Calculated properties

OFR2 predicts that CoSi [Pnma] (+0.5% uniaxial strain along [010]) has a calculated band gap of 0.00 eV. HISS+SOC predicts that ZrTiP2O [C2/m] has a calculated band gap of 0.00 eV. HSE12s gives AuCu3 [Pmm2] a calculated band gap of 0.00 eV. Measurements on AuCu3 (phase not stated) find a band gap of 0 eV (metallic, no gap). HSE06 gives NaLaIn2Cl6 [R3] a calculated band gap of 4.62 eV. evGW0@r2SCAN predicts that Al3NAs2 [I-4m2] ((001) in-plane biaxial strain of +1.5%) has a calculated band gap of 1.46 eV. evGW@r2SCAN predicts that HgCd2Zn3Te6 [P3m1] has a calculated band gap of 1.38 eV. MN15-L gives Zn6SeTe5 [P3m1] a calculated band gap of 1.31 eV. HISS+SOC predicts that ordered PtSi0.75Ge0.25 [Pm] (-1% axial strain in the [001] direction) has a calculated band gap of 0.00 eV. AM05 predicts that AgAuAl2 [P4mm] has a calculated band gap of 0.00 eV. HSE06 predicts that V2Ni3 [I4/mmm] (cell parameters taken from V2Pd3) has a calculated band gap of 0.00 eV. r2SCAN0 predicts that Sr2CdTeO6 [Fm-3m] (cell parameters taken from Ba2CdTeO6) has a calculated band gap of 3.99 eV. As measured, unstrained Sr2CdTeO6 (P21/c) has a band gap of 3.8 eV (powder, diffuse reflectance). DD-RSH-CAM gives RbAgI2O6 [Pm] (cell parameters taken from RbKI2O6) a calculated band gap of 4.30 eV. r2SCAN+SOC predicts that BaVN3 [Cmcm] (pressure: 4 GPa) has a calculated band gap of 0.00 eV. HSE03+SOC predicts that RuCu2Al3 [P-3m1] has a calculated band gap of 0.00 eV. PBEsol+U gives CdZn4Se4Te [Cm] a calculated band gap of 0.91 eV. r2SCAN0 predicts that InTaF6 [Fm-3m] has a calculated band gap of 5.69 eV. HSE06 predicts that ordered CaS0.5Te0.5 [P4/mmm] has a calculated band gap of 2.66 eV. SCAN gives NaZnP [P-6m2] a calculated band gap of 0.76 eV. HSE06 gives Ac4Se3SBr4 [I-42m] a calculated band gap of 3.52 eV. PBEsol gives Ti3MoC2As2 [P3m1] a calculated band gap of 0.00 eV. mTASK predicts that Hf2SnPtS8 [C2/m] has a calculated band gap of 1.48 eV. HSE12s predicts that Cr3N [P6322] (-1.5% biaxial strain in the (0001) plane) has a calculated band gap of 0.00 eV. r2SCAN gives ordered Ca2PI0.5Br0.5 [P2/m] a calculated band gap of 1.93 eV. BLYP predicts that TiSi4C5 [I-4m2] has a calculated band gap of 1.24 eV.